Simulation summary

formula & space group & case & theory & remark & result & lab value \\
\hline
Ir & - & at 20 GPa & PBEsol & - & mean atomic volume 13.4 A^3/atom & Ir (Fm-3m) at ambient pressure: volume = 14.15 Å³/atom (diffraction) \\
ordered Cd0.75Zn0.25Te0.5Se0.5 & Cmm2 & - & LDA & doubtful: the gap is so narrow that the bands may be inverted & conduction-band effective mass 0.03 m_0 & - \\
titanium carbide (Ti8C5) & R-3m & +1.5% biaxial strain in the (0001) plane & r2SCAN & - & mean density of states in a window of roughly ±0.4 eV centred on EF 0.472 states/eV per atom; strain energy 6.996 meV per atom; average in-plane stress (tensile positive) 6.095 GPa & - \\
molybdenum titanium silicide (MoTi2Si6) & P-3m1 & at 5 GPa & PBE & - & unit cell dimension a 3.532 Å; cell parameter along the c axis 12.76 Å; ρ_calc 4.338 g/cm3; average distance from each atom to its closest neighbor 2.414 Å; average of the 8 shortest interatomic distances from the Ti site 2.599 Å & - \\
Bi3SbTe6 & - & 2D sheet, +2.4% biaxial strain in its plane & PET-OMat-S (machine-learned potential) & - & strain energy 7.355 meV per atom; avg. in-plane σ2D (tension > 0) 1.403 N/m & - \\
ZnSnN2 & Ima2 & - & PET-OMAD-S (machine-learned potential) & - & formation enthalpy -0.03 eV atom⁻¹ & - \\
lanthanum scandium aluminum oxide (LaScAl2O6) & R32 & - & r2SCAN & - & formation enthalpy -3.55 eV atom⁻¹ & - \\
Ge3Si3N8 & Pm & +1.5% uniaxial strain along [100] & PBEsol & - & d_max from N to its first coordination shell 1.854 Å; ⟨ε⊥⟩ -0.425 % & - \\
Fe2PtNi intermetallic & Pmmm & - & EAM (force field) & without LO-TO splitting & highest optical phonon frequency at Γ 280 1/cm & - \\
ordered KTa0.5Nb0.5O3 & Amm2 & +0.75% biaxial strain in the (001) plane & HSE06 & - & theoretical band gap 3.05 eV & unstrained KTa0.5Nb0.5O3 (alloy): band gap = 3.6 eV \\
InBi intermetallic & P4/nmm & - & PBE & without LO-TO splitting & highest optical phonon frequency at Γ 115 1/cm & - \\
tantalum nickel silicide (Ta3Ni2Si) & Fd-3m & at 10 GPa & PBEsol & - & unit cell dimension a 10.92 Å; ρ_calc 14.05 g/cm3; average distance from each atom to its closest neighbor 2.485 Å; smallest first-neighbour distance of nickel 2.357 Å; d_max from Ni to its first coordination shell 2.695 Å; volume strain εV -4.014 % & - \\
Ni6GaBi intermetallic & Pmm2 & +1.5% biaxial strain in the (010) plane & PET-OMat-S (machine-learned potential) & - & mean atomic volume 12.8 A^3/atom & - \\
Cu & Fm-3m & - & PBE+D3 & doubtful & VRH shear modulus G 65.20 GPa; VRH Young's modulus 172.7 GPa; elastic stiffness c11 213.6 GPa; elastic stiffness c12 139.5 GPa; elastic stiffness c44 95.18 GPa; Poisson's ratio (Voigt–Reuss–Hill average) 0.325 & shear modulus = 48 GPa (polycrystal, 293 K), Young's modulus = 124 GPa (fcc), C11 = 170.2 GPa (single crystal), C12 = 121 GPa (fcc, single crystal, 298 K), C44 = 75 GPa (from elastic measurements), Poisson's ratio = 0.35 (fcc, 293 K) \\
anatase-type ZrO2 & - & -1.5% uniaxial strain along [001] & PBE0@PBE & - & theoretical band gap 6.54 eV & unstrained ZrO2 (phase not stated): band gap = 5.8 eV \\
Nb3Rh intermetallic & Pm-3n & +1.5% uniaxial strain along [110] & PBE & - & mean atomic volume 17.3 A^3/atom & unstrained Nb3Rh (Pm-3n): volume = 16.73 Å³/atom (diffraction) \\
ZrGe2SiO8 & C2 & - & PBE & - & ρ_calc 3.022 g/cm3; average distance from each atom to its closest neighbor 1.722 Å; unit cell dimension a 7.555 Å; length of lattice vector b 7.513 Å; cell parameter along the c axis 7.600 Å; cell angle beta (conventional cell) 90.47 ° & - \\
InGa3Al2P6 & P3m1 & on the lattice of InGa3Al2As6 & r2SCAN & - & theoretical band gap 1.12 eV & - \\
hafnium ruthenium nitride (HfRuN2) & P4/mmm & - & RPBE & - & theoretical band gap 0.00 eV & - \\
In5PAs4 & I-4m2 & +4.5% biaxial strain in the (001) plane & PBE & - & out-of-plane strain ε⊥ for the (001) orientation -4.944 % & - \\
tungsten rhenium oxide (WReO6) & P4/mmm & - & PET-OMAD-S (machine-learned potential) & - & lowest Γ-point phonon frequency excluding acoustic modes (imaginary reported as negative) 54.28 1/cm & - \\
molybdenum rhenium sulfide (Mo3ReS8) & Pmm2 & +1% uniaxial strain along [010] & PBE+D3(BJ) & - & unit cell dimension a 3.133 Å; length of lattice vector b 12.16 Å; cell parameter along the c axis 5.448 Å; ρ_calc 5.843 g/cm3; average distance from each atom to its closest neighbor 2.393 Å; smallest first-neighbour distance of molybdenum 2.398 Å & - \\
lead hafnium tin oxide (Pb2HfSnO6) & P4/mmm & at 16 GPa & PBEsol & - & mean atomic volume 12.7 A^3/atom & - \\
ordered In0.25Ga0.75Se & P3m1 & +2% biaxial strain in the (0001) plane, other dimensions held & PBE+D3(BJ) & doubtful: the gap is so narrow that the bands may be inverted & mh* (harmonic average over directions) 0.097 m_0 & - \\